Calculated properties

Task: estimate the r2SCAN result for Ni<sub>2</sub>SrSb<sub>2</sub> (space group P4/nmm, No. 129).
Answer: electronic DOS in a window of about ±0.2 eV centered on the Fermi energy 0.599 states/eV per atom

Q: What does mBEEF give for Sn<sub>In</sub> (next to 1 As and 5 Sb) in In<sub>7</sub>As<sub>3</sub>Sb<sub>4</sub> (space group C2/m, No. 12) (substitution level 1/21)?
A: The electronic DOS in a window of about ±0.4 eV centered on the Fermi energy is 0.504 states/eV per atom.

Task: estimate the r2SCAN result for CrRbI<sub>3</sub> (space group C2/m, No. 12).
Answer: volume per atom 39.6 Å^3/atom
In experiments on CrRbI3 (C2), the volume is 37.65 Å³/atom (diffraction).

Q: What does LDA give for a (110)-oriented surface of V<sub>2</sub>SrO<sub>6</sub> (space group C2/m, No. 12) (6.7 Å thick film)?
A: The EA is 4.10 eV.

Task: estimate the optB88-vdW result for W<sub>Y</sub> (site 2 of 2) in hexagonal InYO<sub>3</sub> (space group P6<sub>3</sub>cm, No. 185) (substitution level 1/6) (remark: doubtful: the moment doesn't fit the electron count, so bands are partly filled on this k-mesh).
Answer: net spin magnetisation per cell 1.691 μ_B and maximum atom-resolved spin moment 1.507 μ_B

Q: What does HISS give for a (001) film of Co5Ni2 (about 11 Å thick ({210} on the underlying cubic axes), with Ru for the outermost Co) (remark: doubtful: the run may have ended in a false, metastable or unconverged electronic or spin state)?
A: The magnetization M is 1.71 μ_B/atom.

Q: What does HSEsol give for N<sub>O</sub> (next to 2 Ru) in WRuO<sub>5</sub> (space group Pmma, No. 51) (substitution level 1/20) (remark: doubtful: the average over energy may be far from the value at the Fermi level itself, and can even change the other way)?
A: The electronic DOS in a window of about ±0.4 eV centered on the Fermi energy is 0.133 states/eV per atom.

Q: What does PBEsol give for In substituting for Sn (site 1 of 4) in Sn2Si3 (space group Cm) (1 in 12)?
A: The electronic DOS in a window of about ±0.4 eV centered on the Fermi energy is 0.099 states/eV per atom.

Q: What does PBEsol give for Pb substituting for In in Hf2Ir2Co2InGa (space group P-4m2) (1 in 4)?
A: The electronic DOS in a window of about ±0.4 eV centered on the Fermi energy is 0.476 states/eV per atom, the spin polarization near the Fermi level is 21.03 %, the net spin magnetisation per cell is 9.002 μ_B and the maximum atom-resolved spin moment is 1.031 μ_B.

Task: estimate the PBEsol result for a (001)-oriented surface of Al<sub>8</sub>Ir<sub>2</sub>V (space group Immm, No. 71) (11.1 Å thick film).
Answer: electron work function 4.69 eV

Task: estimate the rVV10 result for CdVI<sub>4</sub> (space group C2/m, No. 12) (remark: without LO-TO splitting).
Answer: maximum zone-center phonon frequency (no LO-TO splitting) 194 cm⁻¹

Q: What does LDA give for Au<sub>Rh</sub> in Rh<sub>2</sub>CaP<sub>2</sub> (space group I4/mmm, No. 139) (substitution level 1/10)?
A: The electronic DOS in a window of about ±0.4 eV centered on the Fermi energy is 0.510 states/eV per atom.